Simulation summary

| Compound | Space group | Case | Theory | V/N [Å3/atom] | lab value |
|---|---|---|---|---|---|
| V | Im-3m | - | PET-MAD-S 1.6 (machine-learned potential) | 13.5 | volume = 13.85 Å³/atom (diffraction) |
| CdAs2 | I4122 | at 1 GPa | PBEsol | 24.1 | - |
| AlB2-type LuB2 | P6/mmm | - | PBE | 11.2 | volume = 11.26 Å³/atom (diffraction) |
| 2H-SnS2 | P-3m1 | - | PBE+D3(BJ) | 22.5 | - |
| Nb | - | at 5 GPa | PET-OMat-S (machine-learned potential) | 17.8 | Nb (Im-3m) at ambient pressure: volume = 18.07 Å³/atom (diffraction) |
| antifluorite Li2Se | - | - | vdW-DF-C09 | 18.0 | volume = 18.05 Å³/atom (diffraction) |
| hexagonal diamond Si | - | (0001) biaxial strain, ε = +1% | PBEsol | 20.3 | unstrained Si (Fd-3m): volume = 20.02 Å³/atom (diffraction) |
| SiC | P3m1 | (0001) biaxial strain, ε = +1.5% | PBE+D3(BJ) | 10.9 | unstrained SiC (R3m): volume = 10.33 Å³/atom (diffraction) |
| Na3Li | Fm-3m | - | PET-OMAD-S (machine-learned potential) | 32.2 | - |
| L21 AuAgZn2 | - | - | r2SCAN+rVV10 | 15.3 | volume = 15.60 Å³/atom (diffraction) |
| TiSe | P-6m2 | - | r²SCAN | 17.1 | TiSe (P63/mmc): volume = 17.06 Å³/atom (diffraction) |
| YCdPb | F-43m | - | PBEsol | 27.9 | - |